DFT results

formula	space group	method	anisotropic Eliashberg Tc [K]	expt.
LaRhSi	P213	anisotropic Eliashberg theory in PBEsol	0.0	superconducting temperature = 4.35 K (cubic)
cubic AuCdPb	F-43m	anisotropic Eliashberg theory in PBEsol	0.2	-
YRhSn2	Cmcm	anisotropic Eliashberg theory in PBEsol	1.1	-
tetragonal Ca3Cu2N3	I4/mmm	anisotropic Eliashberg theory in PBEsol	0.0	-
LaDyAl4	F-43m	anisotropic Eliashberg theory in PBEsol	9.2	-
Heusler Au2HfIn	-	anisotropic Eliashberg theory in PBEsol	0.3	-
rhombohedral Ba2CuZn	R3m	anisotropic Eliashberg theory in PBEsol	0.3	-
tetragonal Sr2Hg	P4/mmm	anisotropic Eliashberg theory in PBEsol	0.0	-
ScTc2	Fd-3m	anisotropic Eliashberg theory in PBEsol	13.4	ScTc2 (P63/mmc): superconducting temperature = 10.9 K
TiP-type HfAs	-	anisotropic Eliashberg theory in PBEsol	0.0	-
hexagonal Mg3AgAl3Si2	P-62m	anisotropic Eliashberg theory in PBEsol	0.3	-
cubic PdBiSb	P2_13	anisotropic Eliashberg theory in PBEsol	0.2	-
MoRu2Be	Fm-3m	anisotropic Eliashberg theory in PBEsol	0.0	-
LaIr3Al2	P6/mmm	anisotropic Eliashberg theory in PBEsol	9.2	-
BaPdSi3	I4mm	anisotropic Eliashberg theory in PBEsol	1.3	-
hexagonal BaRh3Ga2	P6/mmm	anisotropic Eliashberg theory in PBEsol	1.0	-